{"compound": "Se4Tl3V", "space_group": "I-43m", "method": "DFT (LDA)", "volume [Å³/atom]": 27}
{"compound": "Mg2Cd3ZnS6", "space_group": "C222", "method": "DFT-PBEsol", "volume [Å³/atom]": 23}
{"compound": "Hf3O8Sn", "space_group": "I-42m", "method": "DFT-HSE06", "volume [Å³/atom]": 11}
{"compound": "AgGaSc", "space_group": "P-6m2", "method": "DFT-HSE06", "volume [Å³/atom]": 19}
{"compound": "Ga2H2Sr", "space_group": "P-3m1", "method": "DFT-r2SCAN", "volume [Å³/atom]": 16, "measured": "volume = 15.71 Å³/atom (diffraction)"}
{"compound": "S2Se4Sn2Zr", "space_group": "P3m1", "method": "r2SCAN+rVV10", "volume [Å³/atom]": 25}
{"compound": "MgSe", "space_group": "Cmc21", "method": "DFT-r2SCAN", "volume [Å³/atom]": 26}
{"compound": "Ag2ZnSnS4", "space_group": "I-4", "method": "PET-OMat-S (machine-learned potential)", "volume [Å³/atom]": 24}
{"compound": "Nb2Ta", "space_group": "Fd-3m", "method": "r2SCAN-L", "volume [Å³/atom]": 19}
{"compound": "Cl5Cs2ISn2", "space_group": "Amm2", "system": "+2% biaxial strain in the (001) plane", "method": "MACE-MPA-0 (machine-learned potential)", "volume [Å³/atom]": 40}
{"compound": "Ga3InSe2Te2", "space_group": "R3m", "system": "-0.5% biaxial strain in the (0001) plane", "method": "HSE06+D3(BJ)", "volume [Å³/atom]": 27}
{"compound": "B2Co2La", "space_group": "I4/mmm", "method": "CHGNet 0.3.0 (machine-learned potential)", "volume [Å³/atom]": 13}
{"compound": "BiLa3Ru", "space_group": "R3m", "method": "DFT-r2SCAN", "volume [Å³/atom]": 32}
{"compound": "CdAs2", "space_group": "I4122", "method": "DFT-r2SCAN", "volume [Å³/atom]": 25}
{"compound": "Al3N4Sc", "space_group": "P3m1", "system": "-0.5% biaxial strain in the (0001) plane", "method": "DFT (LDA)", "volume [Å³/atom]": 11}
{"compound": "AlAs3Ga3P", "space_group": "Amm2", "method": "PET-OMAD-S+D3(BJ) (machine-learned potential)", "volume [Å³/atom]": 21}